DFT results

Formula; Symmetry; System; Theory; Remark; Result; experiment
MgZn5O6; P3m1; -0.8% biaxial strain in the (10-10) plane; DFT-PBE; -; "unit-cell parameter c 15.70 Å; density ρ 5.042 g cm⁻³; avg. NN distance rNN 1.995 Å; minimum distance from Mg to its nearest neighbors 1.980 Å; longest Mg bond length in the first coordination shell 1.992 Å; ε⊥ (normal to the (10-10) plane) 0.841 %"; -
Se; P3121; -; r2SCAN+D4; doubtful: it relaxed to a cell whose proportions differ from the given one's by over 8%; energy per atom referenced to the C2/m structure -199.8 meV/atom; -
α-FeF3; -; -; r2SCANh; -; calculated band gap 4.4 eV; -
PdMn; No. 221; -; LAK; not the ground state; average volume per atom 16 Å³/atom; volume 15.63 Å³/atom (diffraction)